Crystal	Space group	System	experimental value	Functional	Remark	Result
raspite (lead(II) tungstate)	-	-	-	DFT-r2SCAN	-	first moment of the normalized lead partial phonon density of states 73 cm^-1; first moment of the normalized tungsten partial phonon density of states 189 cm^-1; first moment of the normalized oxygen partial phonon density of states 438 cm^-1
BaYGe$_4$N$_7$	No. 186	at 300 K	-	DFT-r2SCAN	-	median phonon MFP for thermal transport 77 nm; median speed of heat-carrying phonons 3.4 km/s; median phonon scattering time for heat-carrying modes 20 ps
ordered AgGaTe$_{0.5}$Se$_{1.5}$	No. 5	-	-	r2SCAN and r2SCAN+rVV10	-	highest linear electro-optical (Pockels) coefficient 6.27 pm/V; largest EO figure of merit n³r 152 pm/V; max. EO figure of merit n³r/ε$_r$ (ε$_r$ parallel to the field) 13.7 pm/V
BiMgO2F	P4mm	electrons	-	r2SCAN with spin–orbit coupling	-	Seebeck coefficient α for a doping density of 1e+18/cm³ at 600 K -492 μV K⁻¹; Seebeck coefficient α for a doping density of 1e+19/cm³ at 600 K -295 μV K⁻¹; Seebeck coefficient α for a doping density of 1e+20/cm³ at 600 K -116 μV K⁻¹
AlSbSe$_4$	No. 12	at 600 K	-	r2SCAN+rVV10	-	median phonon MFP for thermal transport 18 nm; median speed of heat-carrying phonons 2.4 km/s; median phonon scattering time for heat-carrying modes 5.8 ps
Au$_2$SnF$_8$	No. 2	-	-	r2SCAN and r2SCAN+rVV10	-	static ε$_r$ 6.6
clinopyroxene magnesium metagermanate	No. 15	-	MgGeO3 (R-3): linear thermal expansion coefficient 7.77 10⁻⁶/K (333 K, X-ray powder diffraction)	DFT-r2SCAN	-	orientation-averaged linear expansion coefficient α(300 K) 8.0 ×10⁻⁶ K⁻¹; linear thermal expansivity α averaged over the range 300–1000 K 9.8 ×10⁻⁶ K⁻¹; coefficient of thermal expansion at 300 K in the full quasiharmonic approximation 8.3 ×10⁻⁶ K⁻¹; mean Gruneisen coefficient γ(300 K) 1.05; rate of pressure rise with temperature at constant volume at 300 K 2.8 MPa/K; ZPE-induced relative change in equilibrium volume 0.90 % of volume
PtGeS	No. 29	at 300 K	-	DFT-r2SCAN	-	intragrain lattice thermal conductivity along a for a grain size of 100 nm 10 W/(m K); lattice thermal conductivity along the b axis within a single 100 nm grain 7.9 W/(m K); lattice thermal conductivity along the c axis within a single 100 nm grain 11 W/(m K)
baghdadite (Ca$_3$ZrSi$_2$O$_9$)	-	-	-	DFT-r2SCAN	-	Ca root mean square displacement (1D RMSD) at 298 K 0.085 angstrom; Zr root mean square displacement (1D RMSD) at 298 K 0.066 angstrom; Si root mean square displacement (1D RMSD) at 298 K 0.067 angstrom; O root mean square displacement (1D RMSD) at 298 K 0.095 angstrom
Li$_2$AgSbS$_4$	No. 82	at 300 K	-	DFT-r2SCAN	-	median phonon MFP for thermal transport 61 nm; median speed of heat-carrying phonons 1.8 km/s; median phonon scattering time for heat-carrying modes 30 ps
Ca$_2$HfO$_4$	No. 61	-	-	DFT-r2SCAN	-	static ε$_r$ 17.9
CaV2O6	C2/m	-	-	DFT-r2SCAN	-	Frohlich coupling strength for holes 5.40; binding energy E$_{pol}$ of a hole polaron 406 meV; effective LO phonon energy ħω_LO 70 meV
Na$_2$Se$_2$O$_7$	No. 2	-	-	DFT-r2SCAN	-	vib. free energy (50 K) 68 meV per atom; vib. free energy (100 K) 66 meV per atom; vib. free energy (200 K) 53 meV per atom; vib. free energy (298 K) 33 meV per atom; vib. free energy (600 K) -64 meV per atom; vib. free energy (1000 K) -248 meV per atom
Sr$_3$Al$_2$Sn$_2$	No. 71	-	-	PBEsol with spin–orbit coupling	-	total e–ph coupling constant 0.28; relative contribution of the three lowest phonon branches to λ 14 %; T$_c$ 0.00 K; anisotropic superconducting transition temperature 0.00 K; γ (with electron-phonon mass enhancement) 6.2 mJ/(K² mol of formula units); total density of states at E$_F$ (spin up + spin down) 0.29 per eV per atom
CsBaPS$_4$	No. 62	-	-	r2SCAN+rVV10	without LO-TO splitting	highest optical phonon frequency at Γ 579 cm^-1
potassium hexafluorotitanate(IV)	No. 164	negative charge carriers (e⁻)	-	r2SCAN with spin–orbit coupling	The electrons are so heavy that they may hop rather than move in bands, which the calculation assumes	Seebeck coefficient α for a doping density of 1e+18/cm³ at 300 K -884 μV K⁻¹; Seebeck coefficient α for a doping density of 1e+19/cm³ at 300 K -686 μV K⁻¹; Seebeck coefficient α for a doping density of 1e+20/cm³ at 300 K -487 μV K⁻¹; Seebeck coefficient α for a doping density of 1e+21/cm³ at 300 K -290 μV K⁻¹